Calculated properties

r2SCAN run on NiAs-type magnesium sulfide (space group P63/mmc, #194) finished: a = 3.645 angstrom, cell length c = 6.148 angstrom, calculated density = 2.646 g/cc, avg. NN distance rNN = 2.606 angstrom, average nearest-neighbor distance around S (CN = 6) = 2.606 angstrom [experiment: MgS (cubic, Fm-3m): density 2.68 g/cm³ (298 K)]
r2SCAN+D3(BJ) run on trigonal HfSSe (space group P3m1, #156), -2% (0001) biaxial strain finished: a = 3.617 angstrom, cell length c = 24.38 angstrom, calculated density = 6.962 g/cc, avg. NN distance rNN = 2.577 angstrom, minimum distance from S to its nearest neighbors = 2.524 angstrom, longest center-to-vertex distance in the S coordination polyhedron = 2.538 angstrom
r2SCAN+rVV10 run on orthorhombic PbSnS2 (space group Amm2, #38) finished: a = 4.146 angstrom, length of lattice vector b = 4.101 angstrom, cell length c = 11.64 angstrom, calculated density = 6.546 g/cc, avg. NN distance rNN = 2.636 angstrom [experiment: PbSnS2 (teallite, GeS type, Pnma): density 6.501 g/cm³ (298 K, X-ray diffraction)]
r2SCAN run on orthorhombic ScGaAl2N4 (space group Cmmm, #65), pressure: 8 GPa finished: a = 5.895 angstrom, length of lattice vector b = 8.344 angstrom, cell length c = 2.971 angstrom, calculated density = 5.105 g/cc, avg. NN distance rNN = 2.068 angstrom, minimum distance from Ga to its nearest neighbors = 2.041 angstrom
r2SCAN run on tetragonal SrMg2Sn2 (space group I4/mmm, #139), +2.4% uniaxial deformation along [110] finished: a = 4.803 angstrom, cell length c = 12.33 angstrom, calculated density = 4.364 g/cc, avg. NN distance rNN = 3.044 angstrom, minimum distance from Sr to its nearest neighbors = 3.637 angstrom, longest center-to-vertex distance in the Sr coordination polyhedron = 3.908 angstrom
r2SCAN run on cubic Cr3IrN (space group Pm-3m, #221) (remark: doubtful: the cells may be in different spin or electronic states, so their differences needn't come from the stated change) finished: a = 3.787 angstrom [experiment: a = 3.843 Å (cubic antiperovskite)]
r2SCAN+rVV10 run on SnSb2Te4 (space group R-3m) finished: a = 4.337 angstrom, cell length c = 41.87 angstrom, calculated density = 6.373 g/cc, avg. NN distance rNN = 3.059 angstrom [experiment: a = 4.298, c = 41.57 Å (X-ray diffraction), density 6.493 g/cm³ (trigonal, calculated from lattice parameters)]
r2SCAN run on rhombohedral LaNiCuGa (space group R3m, #160) finished: a = 4.219 angstrom, cell length c = 14.72 angstrom, calculated density = 7.265 g/cc, avg. NN distance rNN = 2.552 angstrom
r2SCAN run on Y2ScInN4 (space group Cmmm) finished: a = 6.694 angstrom, length of lattice vector b = 9.521 angstrom, cell length c = 3.370 angstrom, calculated density = 6.086 g/cc, avg. NN distance rNN = 2.333 angstrom, minimum distance from N to its nearest neighbors = 2.271 angstrom
r2SCAN run on orthorhombic TaCuAl (space group Imma, #74) finished: a = 4.916 angstrom, length of lattice vector b = 5.048 angstrom, cell length c = 6.923 angstrom, calculated density = 10.49 g/cc, avg. NN distance rNN = 2.600 angstrom, average nearest-neighbor distance around Cu (CN = 6) = 2.466 angstrom
r2SCAN run on rhombohedral RbSrCaO6I (space group R3, #146), pressure: 10 GPa finished: a = 6.034 angstrom, cell length c = 13.60 angstrom, calculated density = 5.067 g/cc, avg. NN distance rNN = 2.024 angstrom, minimum distance from I to its nearest neighbors = 1.855 angstrom, longest center-to-vertex distance in the I coordination polyhedron = 1.863 angstrom
r2SCAN run on cubic Sr2Ru (space group Fm-3m, #225) finished: a = 7.218 angstrom, calculated density = 4.880 g/cc, avg. NN distance rNN = 3.126 angstrom, average nearest-neighbor distance around Ru (CN = 8) = 3.126 angstrom